## monoclinic ordered Cd<sub>0.5</sub>Hg<sub>0.25</sub>Zn<sub>0.25</sub>Te [Pm]
hybrid DFT (HSE06) results
calculated maximum gap around the Fermi energy: 1.139 eV
calculated energy of the lowest unoccupied state relative to the highest occupied state: 1.139 eV

## α-iron(II) sulphate, neutral Fe vacancy, 36-atom cell
HISS results
remark: doubtful: the result may owe much to the strain of another method's geometry
calculated maximum gap around the Fermi energy: 1.309 eV
calculated energy of the lowest unoccupied state relative to the highest occupied state: 1.309 eV

## BeAg2SnS4 [I-4]
DFT (r2SCAN) results
calculated maximum gap around the Fermi energy: 1.413 eV
calculated energy of the lowest unoccupied state relative to the highest occupied state: 1.413 eV

## trigonal Cd<sub>3</sub>Se<sub>2</sub>Te [P31m]
r2SCAN0 results
calculated maximum gap around the Fermi energy: 2.308 eV
calculated energy of the lowest unoccupied state relative to the highest occupied state: 2.308 eV

## rhombohedral InRhF<sub>6</sub> [R-3], Co incorporated on the Rh sublattice, 1 in 4
hybrid DFT (HSE06) results
remark: doubtful
calculated maximum gap around the Fermi energy: 1.447 eV

## monoclinic ordered Rb<sub>1.5</sub>K<sub>0.5</sub>AgSb [Pm]
B3PW91 results
calculated maximum gap around the Fermi energy: 2.196 eV
calculated energy of the lowest unoccupied state relative to the highest occupied state: 2.196 eV

## monoclinic Ca<sub>2</sub>In<sub>4</sub>O<sub>7</sub>N [Cm], close pair
DFT (r2SCAN) results
calculated maximum gap around the Fermi energy: 1.199 eV
calculated energy of the lowest unoccupied state relative to the highest occupied state: 0.771 eV

## monoclinic ordered ZnS<sub>0.1</sub>Te<sub>0.9</sub> [Cm], I incorporated on the Te sublattice (site 9 of 9), 11.1% I
DFT (r2SCAN) results
calculated maximum gap around the Fermi energy: 1.176 eV
calculated energy of the lowest unoccupied state relative to the highest occupied state: 0.000 eV

## MgAl2O4 spinel [Fd-3m], In substituting for Mg, 1 in 8
hybrid DFT (HSE06) results
calculated maximum gap around the Fermi energy: 5.040 eV
calculated energy of the lowest unoccupied state relative to the highest occupied state: 0.903 eV
total spin moment per cell: 1 μ_B
max. atomic spin moment m<sub>s</sub>: 0.157 μ_B

## cubic La<sub>3</sub>Au<sub>3</sub>Sb<sub>4</sub> [I-43d]
hybrid DFT (HSE06) results
calculated maximum gap around the Fermi energy: 0.914 eV
calculated energy of the lowest unoccupied state relative to the highest occupied state: 0.914 eV
lab value: band gap = 0.15 eV (polycrystal, optical reflectivity)

## tetragonal Cs<sub>3</sub>ZnH<sub>5</sub> [I4/mcm]
hybrid DFT (HSE06) results
calculated maximum gap around the Fermi energy: 3.716 eV
calculated energy of the lowest unoccupied state relative to the highest occupied state: 3.716 eV

## orthorhombic dibismuth tetroxide (BiO<sub>2</sub>) [Pnna], Ge incorporated on the Bi sublattice (site 1 of 2), 1 in 16
vdW-DF-cx results
calculated maximum gap around the Fermi energy: 1.078 eV
calculated energy of the lowest unoccupied state relative to the highest occupied state: 0.000 eV
lab value: undoped BiO2 (C2/c): band gap = 2.0 eV (powder)

## CrPd<sub>2</sub>O<sub>6</sub>, sheet
HSEsol results
remark: doubtful
calculated maximum gap around the Fermi energy: 1.426 eV

## AlB4N5 [I-4], neutral O interstitial, 30-atom cell
DFT (PBEsol) results
calculated maximum gap around the Fermi energy: 3.742 eV
calculated energy of the lowest unoccupied state relative to the highest occupied state: 3.742 eV

## triclinic Ga<sub>7</sub>N<sub>2</sub>P<sub>2</sub>As<sub>3</sub> [P1]
hybrid DFT (HSE06) results
calculated maximum gap around the Fermi energy: 1.133 eV
calculated energy of the lowest unoccupied state relative to the highest occupied state: 1.133 eV

## HfTiPtS6 [P3m1], neutral Hf-on-Pt antisite, 36-atom cell
HSE06+D3 results
calculated maximum gap around the Fermi energy: 1.091 eV
calculated energy of the lowest unoccupied state relative to the highest occupied state: 1.091 eV

## CuCr4AlSe8 [F-43m], I substituting for Se (next to 3 Cr and 1 Cu), 12.5% I
DFT (r2SCAN) results
calculated maximum gap around the Fermi energy: 0.534 eV
calculated energy of the lowest unoccupied state relative to the highest occupied state: 0.000 eV

## alpha-divanadium pentoxide
GW (G0W0 from r2SCAN) results
calculated maximum gap around the Fermi energy: 3.522 eV
calculated energy of the lowest unoccupied state relative to the highest occupied state: 3.522 eV
lab value: optical gap = 2.3 eV (orthorhombic layered (Pmmn), single crystal, 300 K, transmission EELS)

## BaAl4S7 [Pmn21], As substituting for S (site 3 of 4), 1 in 14
r2SCAN+rVV10 results
remark: doubtful
calculated maximum gap around the Fermi energy: 1.635 eV

## alpha-P3N5 [C2/c], Se substituting for N (site 3 of 3), 1 in 30
MS2 results
calculated maximum gap around the Fermi energy: 1.578 eV
calculated energy of the lowest unoccupied state relative to the highest occupied state: 0.812 eV
lab value: P3N5 (amorphous): optical gap = 5.1 eV (film, approximate value)

## tetragonal Mg<sub>3</sub>Cd<sub>2</sub>ZnTe<sub>6</sub> [P-4m2], Sb incorporated on the Te sublattice (site 2 of 3), 1 in 24
DFT (PBEsol) results
remark: doubtful
calculated maximum gap around the Fermi energy: 1.074 eV

## RbMgCrF6 [P312], K substituting for Rb, 16.7% K
DFT (r2SCAN) results
calculated maximum gap around the Fermi energy: 3.668 eV
calculated energy of the lowest unoccupied state relative to the highest occupied state: 3.668 eV

## monoclinic ordered In<sub>0.5</sub>Ga<sub>0.5</sub>S<sub>0.5</sub>Se<sub>0.5</sub> [P2/m], Pb incorporated on the In sublattice, 1 in 8
WC results
calculated maximum gap around the Fermi energy: 0.204 eV
calculated energy of the lowest unoccupied state relative to the highest occupied state: 0.000 eV

## orthorhombic iridium(IV) selenide (IrSe<sub>2</sub>) [Pnma], In incorporated on the Ir sublattice (site 2 of 2), 1 in 16
HSEsol results
calculated maximum gap around the Fermi energy: 0.800 eV
calculated energy of the lowest unoccupied state relative to the highest occupied state: 0.800 eV
lab value: undoped IrSe2 (Pnma): optical gap = 1.0 eV (298 K, approximate)

## Sn2PO4Cl [Ama2]
WC results
calculated maximum gap around the Fermi energy: 2.558 eV
calculated energy of the lowest unoccupied state relative to the highest occupied state: 2.558 eV

## Ge6SSe4Te [P1]
SCAN0 results
remark: doubtful
calculated maximum gap around the Fermi energy: 1.034 eV
calculated energy of the lowest unoccupied state relative to the highest occupied state: 1.034 eV

## Mg3CdSn2O8 [Imm2], neutral O vacancy (next to 3 Mg and 1 Sn), 28-atom cell
B1WC results
calculated maximum gap around the Fermi energy: 2.285 eV
calculated energy of the lowest unoccupied state relative to the highest occupied state: 2.285 eV

## K2AgAs [Cmcm]
GW (G0W0 from r2SCAN) results
calculated maximum gap around the Fermi energy: 1.866 eV
calculated energy of the lowest unoccupied state relative to the highest occupied state: 1.866 eV

## delafossite silver indium oxide
SOGGA11 results
calculated maximum gap around the Fermi energy: 0.547 eV
calculated energy of the lowest unoccupied state relative to the highest occupied state: 0.547 eV
lab value: band gap = 2.05 eV (3-layer polytype, powder, diffuse reflectance)

## monoclinic ScInGaN<sub>3</sub> [C2], neutral In-on-Ga antisite (site 2 of 2), 36-atom cell
HISS results
calculated maximum gap around the Fermi energy: 3.817 eV
calculated energy of the lowest unoccupied state relative to the highest occupied state: 3.817 eV

## trigonal ordered Hf<sub>0.5</sub>Zr<sub>0.5</sub>SnSe<sub>4</sub> [P-3m1]
B1WC results
calculated maximum gap around the Fermi energy: 1.140 eV
calculated energy of the lowest unoccupied state relative to the highest occupied state: 1.140 eV

## orthorhombic Sc<sub>2</sub>IrBiO<sub>8</sub> [Cmmm], neutral O vacancy (next to 1 Bi, 1 Ir and 1 Sc), 24-atom cell
hybrid DFT (HSE06) results
remark: not the ground state; doubtful
calculated maximum gap around the Fermi energy: 1.470 eV